| compound | symmetry | method | remark | result | experiment |
|---|---|---|---|---|---|
| Ge1 Si3 | P2/m, #10 | r2SCAN meta-GGA | without LO-TO splitting | highest optical phonon frequency at Γ 503 cm^-1 | Si0.75Ge0.25 (diamond-type random alloy, Fd-3m): highest zone-centre phonon = 502 cm⁻¹ (film, 300 K, Raman scattering) |
| PbSiP2 | R3m | HSE06 hybrid DFT | - | theoretical E_g (direct) 1.660 eV | - |